- orthorhombic GeS<sub>2</sub> in #43: AM05 (remark: it relaxed far from the starting structure) V/N 29.0 Å3/atom [measured: volume = 24.82 Å³/atom (diffraction)]
- Fe2 Lu1 O4 in #166: PBE0 V/N 12.1 Å3/atom [measured: volume = 12.34 Å³/atom (diffraction)]
- TbFeO3 in Pnma: PBE+D3 (remark: in its own antiferromagnetic order; 4f moments left out) total magnetic moment per atom 0.00 μ_B/atom
- Mn5Si3-type Y<sub>5</sub>Si<sub>3</sub>: HSEsol V/N 24.0 Å3/atom
- L12 PdAu<sub>3</sub>: DFT-PBEsol formation energy from the elements -0.08 eV per atom [measured: PdAu3 (alloy, Fm-3m): formation enthalpy = -32 kJ/mol (298 K, direct reaction calorimetry)]
- Ba2 Bi1 In1 S5 in #36, cell and ions relaxed in r2SCAN+rVV10: HISS theoretical E<sub>g</sub>^dir 3.14 eV
- rocksalt SrSe in #225, cell and ions relaxed in r2SCAN+rVV10: mTASK theoretical band-gap energy 4.18 eV [measured: band gap = 3.81 eV (NaCl type, single crystal, 2 K, indirect, X conduction band to Γ valence band)]
- Ag2 O4 W1 in #34, HSE06-optimized structure: DD-RSH-CAM with spin-orbit coupling theoretical band-gap energy 4.39 eV [measured: optical gap = 3.22 eV (at an unstated temperature, on a commercial sample)]